Computed values

Compound & Space group & Case & Method & Remark & Result & measured \\
\hline
rhombohedral InSr2KBr6 & R3 & - & HSE06 hybrid DFT & - & me* 0.88 mₑ & - \\
ZrZnPb2 & P4/mmm & at 1.5 GPa & LDA (VWN) & - & DOS within ~0.2 eV of EF 0.661 states/eV per atom & - \\
cubic MnSTe & F-43m & fixed ReSTe cell & PBEsol+DMFT & - & maximum dynamically screened moment of a d shell in the paramagnetic state 0.469 Bohr magnetons; highest instantaneous on-site magnetic moment of the d electrons 2.140 Bohr magnetons; effective mass enhancement 1.419 & - \\
trigonal Ga2B6N5P3 & P3m1 & - & r2SCAN meta-GGA & - & ΔEf -0.34 eV/atom & - \\
tetragonal InAgAu2 & I-4m2 & - & r2SCAN+rVV10 & - & V/N 18.0 Å3/atom & - \\
cubic AlLa3 & Pm-3m & - & DFT (PBEsol) & - & V/N 29.2 Å3/atom & - \\
trigonal Ti3TaC2 & P-3m1 & - & optB88-vdW & doubtful: it includes the strain energy of another functional's geometry & ΔEf -0.66 eV/atom & - \\
infinite-layer CuCaO2 & - & - & MACE-MPA-0 (machine-learned potential) & - & V/N 12.1 Å3/atom & - \\
wolframite-type indium orthovanadate & - & ε_biax = +1.5% in the (001) plane & r2SCAN meta-GGA & without LO-TO splitting & highest optical phonon frequency at Γ 810 1/cm & unstrained InVO4 (Cmcm): highest zone-centre phonon = 918 cm⁻¹ (Raman) \\
tetragonal ZnIr3 & P4/mmm & - & DFT (PBEsol) & - & Debye temperature (elastic) 373.4 K & - \\
rhombohedral YbBaB2O6 & R-3 & - & DFT (PBEsol) & - & ΔEf -2.62 eV/atom & - \\
VNb2CN2 & Amm2 & on the lattice of TaNb2CN2 & r2SCAN meta-GGA & - & avg. NN distance rNN 2.216 Å; ⟨dNN⟩ (V site, 6-fold coordination) 2.205 Å & - \\
orthorhombic trizirconium tetranitride & - & - & Hartree-Fock+SOC & - & computed lowest direct bandgap 8.597 eV & Zr3N4 (cubic (c-Zr3N4), I-43d): band gap = 1.6 eV \\
tetragonal Al2Cu2NiPtTi2 & P-4m2 & - & r2SCAN meta-GGA & - & V/N 13.6 Å3/atom & - \\
CaAu2Sn2 & I4/mmm & - & PBEsol+D3(BJ) & - & lowest optical phonon frequency at Γ (imaginary shown as negative) -44.92 1/cm & - \\
orthorhombic Al4PdNiRu4 & Amm2 & - & r2SCAN+rVV10 & doubtful: the cell and its end members may not have kept one structure & mixing enthalpy with respect to I4mm Ru2NiAl2 and I4mm Ru2PdAl2 21.29 meV per atom & - \\